crystal; space group; case; measured; functional; remark; atomic volume [Å3/atom]
rock-salt SiC; Fm-3m; -; SiC (R3m): volume 10.33 Å³/atom (diffraction); SCAN; -; 8
2H-germanium; -; -; Ge (Fd-3m): volume 22.63 Å³/atom (298 K, diffraction); PBE; -; 24
tetragonal Ni4LuP2; P42/mnm; biaxially strained by -0.75% in the (100) plane; -; r²SCAN; -; 12
NiTiGe half-Heusler; -; -; -; SevenNet-0+D3(BJ) (machine-learned potential); -; 15
SrPbTi2O6; Imm2; +3% uniaxial strain along [001]; -; PBE; -; 13
SiO2; Ima2; +1% biaxial strain in the (001) plane; unstrained SiO2 (P3221): volume 12.57 Å³/atom (diffraction); PBEsol; -; 19
monoclinic ordered Cd0.5Hg0.5Cl2; C2/m; -; -; PBE+D3(BJ); -; 26
B31 nickel monosilicide; -; biaxially strained by -1.2% in the (001) plane; unstrained NiSi (Pnma): volume 12.09 Å³/atom (diffraction); PBEsol; -; 12
Li5NiOF5; P4/mmm; -; -; PBE+U; -; 9
La2RuAlO6; I4/m; -0.75% biaxial strain in the (001) plane; -; PBEsol; -; 11
CuAu-ordered In0.5Ga0.5Sb; P-4m2; -; -; PBEsol; -; 32
SrCo2O3; Cmmm; spins alternating (001) planes; -; PBE; -; 13
AgCuAl2; P-6m2; -; -; PBE; -; 15
orthorhombic TiWO4; Cmmm; biaxially strained by -2% in the (010) plane; -; PET-OMat-S (machine-learned potential); doubtful: it relaxed to a cell whose proportions differ from the given one's by over 8%; 11
monoclinic ordered Sc0.5Al0.5N; C2/m; -; -; LDA; -; 10
cubic Pt2TiHg; Fm-3m; -; -; r²SCAN; -; 17
rutile titanium dioxide; P42/mnm; -; volume 10.38 Å³/atom (diffraction); AM05; -; 10
tetragonal CoZrAs; P42/mmc; -; -; RPBE; -; 18
hexagonal SnAl; P-6m2; -; -; SevenNet-0 (machine-learned potential); -; 25
tetragonal HfCr2CN2; I4/mmm; -; -; MACE-MPA-0 (machine-learned potential); not the ground state; 10
RuCo2NiSi8; Pmmm; -; -; MACE-MPA-0 (machine-learned potential); -; 14
orthorhombic ordered ZnSe0.5Te0.5; Pmn21; ordered, space group Pm, 50% unlike pairs; -; PET-OMat-S (machine-learned potential); -; 27
TlGaSe2; I4/mcm; -; volume 26.01 Å³/atom (diffraction); PBEsol; -; 25
NbMoS4; Cm; -; -; GFN1-xTB (tight binding); doubtful: it relaxed to a cell whose proportions differ from the given one's by over 8%; 17